Q: What does r2SCAN meta-GGA give for a two-dimensional crystal of AlB2N3?
A: The conduction band minimum below the vacuum level is 1.28 eV.

Q: What does DD-r²SCANH give for Al2SnTe in I-42d, #122?
A: The theoretical Eg is 1.68 eV.

Task: estimate the DFT (PBEsol) result for the (110) YSc4 surface in I4/mmm, #139 (4.7 Å thick).
Answer: work function φ 2.87 eV

Task: estimate the HSE06 hybrid DFT result for neutral Hf on the Sb site (Hf_Sb) in HfRuSb in F-43m, #216 (24-site supercell, all Δμ = 0 relative to the elemental phases) (remark: doubtful: it includes the strain energy of another functional's geometry).
Answer: defect formation energy 0.23 eV

Q: What does HSE06 hybrid DFT give for the (001) Ca2CdO3 surface in Immm, #71 (20.0 Å thick)?
A: The surface formation energy is 1.53 J/m2.

Task: estimate the SOGGA result for Bi replacing Mo (Bi_Mo) in wolframite-type NiMoO4 (substitution level 1/8) (remark: not the ground state).
Answer: total spin moment per cell 15.01 Bohr magnetons and maximum local spin moment 1.477 Bohr magnetons

Q: What does optB88-vdW give for the (11-20) surface of LaRhGe in P63/mmc (6.4 Å film)?
A: The average DOS within approximately ±0.2 eV of the Fermi level is 1.012 states/eV per atom.

Q: What does DFT (PBEsol) give for B1 CrN (remark: not the ground state)?
A: The average DOS within approximately ±0.4 eV of the Fermi level is 1.032 states/eV per atom, the spin polarisation in the vicinity of the Fermi level is 46.65 % and the maximum local spin moment is 1.683 Bohr magnetons.
Measurements on it find an ordered moment of 2.4 μB (for Cr, in the orthorhombic phase below the Néel point, by neutron diffraction).

Task: estimate the DFT (PBEsol) result for the (101) Ta2VMo3 surface in P4/mmm, #123 (9.0 Å thick).
Answer: work function φ 3.86 eV

Q: What does DFT (PBEsol) give for the (11-20) KLiMnCl6 surface in P312, #149 (6.2 Å thick)?
A: The conduction band minimum below the vacuum level is 6.67 eV.

Q: What does r2SCAN meta-GGA give for the (100) surface of Ag2HgGeSe4 in I-42m (11.8 Å film)?
A: The surface formation energy is 0.39 J/m2.

Q: What does SevenNet-0 (machine-learned potential) give for the (100) Ta4FeCo surface in I422, #97 (12.1 Å thick)?
A: The surface formation energy is 2.83 J/m2.

Q: What does SG4 give for the (010) surface of Sr2NiGe2 in C2/m (6.4 Å film)?
A: The work function φ is 3.14 eV.

Q: What does HSE06 hybrid DFT give for Te replacing S (Te_S) in chalcopyrite CuGaS2 (substitution level 1/16)?
A: The theoretical largest energy gap near the Fermi level is 2.013 eV and the theoretical E_LUMO − E_HOMO is 2.013 eV.
Experimentally, undoped CuGaS2 (chalcopyrite, I-42d) has a band gap of 2.4 eV (direct).

Task: estimate the r2SCAN meta-GGA result for the (11-20) Y3ScC2Se2 surface in P3m1, #156 (7.3 Å thick).
Answer: conduction band minimum below the vacuum level 2.47 eV

Task: estimate the MS0 result for Zn replacing Ti (Zn_Ti) in cubic SrTiO3 (substitution level 1/8) (remark: doubtful: it includes the strain energy of another functional's geometry).
Answer: substitution energy 9.29 eV